Computed values

Calculations on ordered Sn₀.₅Ge₀.₅HfO₄ (#35) with GGA-PBEsol yield a volume of 12 Å³/atom. Calculations on Ti3C2Ge (P63/mmc) (-3% uniaxial strain along [1-100]) with GGA-PBEsol yield a volume of 12 Å³/atom. Calculations on Ge₂O₆Sn (#15) (-0.5% biaxial strain in the (001) plane) with GGA-PBEsol yield a lowest optical phonon at the zone centre (negative if imaginary) of 57.76 cm⁻¹. Calculations on ordered In₀.₂₅Ga₀.₇₅Te₀.₂₅Se₀.₇₅ (#156) (-1.6% biaxial strain in the (0001) plane) with PET-OMAD-S+D3(BJ) (machine-learned potential) yield a volume of 25 Å³/atom. Calculations on Al₂S₄Zn (#227) with GGA-PBEsol yield a volume of 18 Å³/atom. As measured, it has a volume of 17.88 Å³/atom (diffraction). With MACE-MPA-0 (machine-learned potential), we obtain for CrTe₃Zn₂ (#44) a lowest optical phonon at the zone centre (negative if imaginary) of 48.55 cm⁻¹. With LDA, we obtain for Br₆CdCs₂Pb (#25) (-1.2% uniaxial strain along [010]) a lattice constant a of 5.626 Å, a lattice constant b of 10.88 Å, a lattice constant c of 5.690 Å, a density of 5.077 g/cm³, a mean distance to the nearest neighbour of 2.931 Å and a shortest distance from Pb to its first shell of neighbours of 2.824 Å. With PET-MAD-S 1.6 (machine-learned potential), we obtain for In2GaP2Sb (P3m1) a bulk modulus of 57 GPa. Calculations on HfO₄Sn (#65) with GGA-PBE yield a density of 7.882 g/cm³, a mean distance to the nearest neighbour of 2.093 Å, a lattice constant a of 6.847 Å, a lattice constant b of 6.897 Å, a lattice constant c of 3.223 Å and a mean distance from the Sn site to its 6 nearest neighbours of 2.100 Å. Calculations on a 2D sheet of SeTeW with Stillinger-Weber (force field) yield a mean in-plane Young's modulus of the sheet of 102.2 N/m. With PBE0, we obtain for HfS₄Sn (#164) (at 1 GPa) a calculated smallest direct gap of 3.236 eV. With LDA, we obtain for CoNiPd₂ (#123) (+1.5% biaxial strain in the (110) plane) a magnetic moment of 0.8 μB/atom. Calculations on CaPbHf2O6 (Pmm2) with LAK yield a calculated band gap of 3.9 eV. With GGA-PBEsol, we obtain for Cs₂F₆FeNa (#225) (-1.5% biaxial strain in the (001) plane) a volume of 16 Å³/atom. In experiments on unstrained Cs2F6FeNa (Fm-3m), the volume is 16.68 Å³/atom (diffraction). With GGA-PBEsol, we obtain for Ag₃In₂Ni₃ (#6) a density of 10.08 g/cm³, a mean distance to the nearest neighbour of 2.659 Å, a lattice constant a of 4.849 Å, a lattice constant b of 4.461 Å, a lattice constant c of 5.556 Å and a β of the conventional cell of 91.69 °. With LAK, we obtain for ordered Ge₀.₅SiSn₀.₅C (#44) a volume of 15 Å³/atom. Calculations on ordered W₀.₇₅Mo₀.₂₅O₃ (#75) (-3% biaxial strain in the (100) plane) with GGA-PBEsol yield a lattice constant c of 7.684 Å, a density of 6.789 g/cm³, a mean distance to the nearest neighbour of 1.818 Å, a shortest distance from Mo to its first shell of neighbours of 1.734 Å, a longest distance from Mo to its first shell of neighbours of 1.898 Å and a strain normal to the (100) plane of 0.944 %. With r²SCAN, we obtain for defect chalcopyrite ZnGa2S4 (I-4) (+0.5% uniaxial strain along [100]) a hole mass (harmonic mean over directions) of 0.492 m_e, an energy relative to the unstrained cell of 0.059 meV/atom and a uniaxial stress, positive in tension of 0.251 GPa. With SevenNet-0 (machine-learned potential), we obtain for CdSb₂Zn₂ (#111) a volume of 28 Å³/atom. With r²SCAN, we obtain for NiRu₅Ti₄ (#123) (-1.5% biaxial strain in the (110) plane) a density of states within about 0.2 eV of the Fermi level of 0.487 states/eV per atom, a spin polarisation near the Fermi level of -14.24 % and a largest spin moment on one atom of 0.968 μB. With LDA, we obtain for O₃S₃Ti₂Y₂ (#115) (at 7.5 GPa) a magnetic moment of 0.0 μB/atom. Calculations on O₉Sr₃Ti₂Zr (#164) with rigid-ion Morse (force field) yield a shear modulus (Hill average) of 92.41 GPa, a Young's modulus (Hill average) of 234.8 GPa, an elastic constant C11 of 297.7 GPa, an elastic constant C12 of 110.1 GPa, an elastic constant C13 of 102.4 GPa and an elastic constant C33 of 307.3 GPa. With PET-MAD-S 1.6 (machine-learned potential), we obtain for ordered PbCdSeTe₀.₅S₀.₅ (#123) a formation energy of -0.5 eV/atom. Calculations on Na3LiAl4O8 (C2) with GGA-PBEsol yield a hole mass (harmonic mean over directions) of 2.489 m_e.